crystal & symmetry & system & theory & remark & result & measured \\
\hline
rutile ZnF2 & P42/mnm & - & HSE06+D3 & of the electrons alone, at long wavelengths & refractive index 1.52; Δn 0.0312 & refractive index 1.497 (rutile, single crystal) \\
C15 LuFe2 & Fd-3m & - & LDA & - & cell parameter a 6.897 Å & a = 7.217 Å \\
rock-salt BaS & Fm$\bar{3}$m & - & LDA & - & compression modulus 51 GPa & bulk modulus 55.1 GPa (high-pressure X-ray diffraction) \\
tetragonal Heusler Rh$_{2}$FeSn & - & - & B3LYP & - & volume 16 A^3/atom & - \\
Fe1 Ga3 & P4$_{2}$/mnm & - & PBEsol & - & E$_{form}$ -0.3 eV atom⁻¹ & formation enthalpy -99.2 kJ/mol (powder, 298 K, direct synthesis calorimetry) \\
AuCu3-type UAl$_{3}$ & - & - & MS2 & - & volume 19 A^3/atom & volume 19.23 Å³/atom (diffraction) \\
In1 Sb1 & - & - & HSE06 & - & Debye temp. 208 K & Debye temperature 200 K (calorimetric, limit at 0 K) \\
PbFeO(BO3) & Pnma & - & PBE+D3 & D3 may have made this false & orientation-averaged shear modulus G 35.1 GPa; Young's modulus of a randomly oriented polycrystal 89.8 GPa; Poisson's ratio (polycrystalline average) 0.278; elastic constant C$_{11}$ 64.4 GPa; elastic constant C$_{12}$ 32.1 GPa; elastic constant C$_{13}$ 66.6 GPa & - \\
Ag1 K2 S4 V1 & Fddd & based on the r²SCAN-rVV10 crystal structure & r2SCAN0 & - & calculated band gap E$_{g}$ 3.2 eV & - \\
α-MoSi$_{2}$ & - & - & r2SCAN0 & - & E$_{form}$ -0.6 eV atom⁻¹ & formation enthalpy -131.9 kJ/mol (tetragonal) \\
Cr2 O4 Si1 & Fddd & - & revPBE & - & E$_{form}$ -1.8 eV atom⁻¹ & - \\
Ba1 H2 & Pnma & - & vdW-DF3-opt2 & - & volume 18 A^3/atom & volume 18.54 Å³/atom (diffraction) \\
In1 Na1 O2 & R$\bar{3}$m & - & r2SCAN0 & - & E$_{form}$ -1.9 eV atom⁻¹ & - \\
H3 Na1 O6 Se2 & P2$_{1}$/c & - & rev-vdW-DF2 & - & cell parameter a 5.767 Å; lattice constant b 4.801 Å; c lattice constant 11.619 Å; unit-cell angle β 118.51 ° & - \\
Au2 Nb1 & P6/mmm & - & LAK & - & cell parameter a 4.737 Å; c lattice constant 2.792 Å & a = 4.61, c = 2.72 Å (diffraction) \\
I6 Pb5 S2 & C2/m & - & PBE0 & - & volume 38 A^3/atom & volume 35.26 Å³/atom (diffraction) \\
tetragonal TlS & I4/mcm & based on the r²SCAN-rVV10 crystal structure & HISS & - & calculated band gap E$_{g}$ 1.3 eV & band gap 0.96 eV (single crystal, thermal gap from intrinsic conductivity normal to the cleavage plane) \\
α′-NaV$_{2}$O$_{5}$ & - & - & BLYP & - & volume 14 A^3/atom & volume 12.25 Å³/atom (295 K, diffraction) \\
body-centered cubic V & - & - & HSE06+D3 & - & Debye temp. 296 K & Debye temperature 380 K (bcc, calorimetric) \\
orthorhombic SiS$_{2}$ & Ibam & - & optB86b-vdW & - & volume 24 A^3/atom & volume 24.65 Å³/atom (diffraction) \\
Bi1 O9 Sm1 W2 & Pnma & - & optB88-vdW & - & E$_{form}$ -2.5 eV atom⁻¹ & - \\
Sc3CrO6 & R-3 & - & HSEsol & - & highest zone-center phonon frequency with LO-TO splitting 764 cm-1 & - \\
O7 Re2 & P2$_{1}$2$_{1}$2$_{1}$ & - & PBEsol & - & cell parameter a 5.457 Å; lattice constant b 12.645 Å; c lattice constant 15.836 Å & a = 5.448, b = 12.508, c = 15.196 Å (diffraction, on the paper's own axes) \\
Na2 Te1 & Fm$\bar{3}$m & based on the r²SCAN-rVV10 crystal structure & DD-r2SCANH with spin-orbit coupling & - & calculated band gap E$_{g}$ 3.7 eV & - \\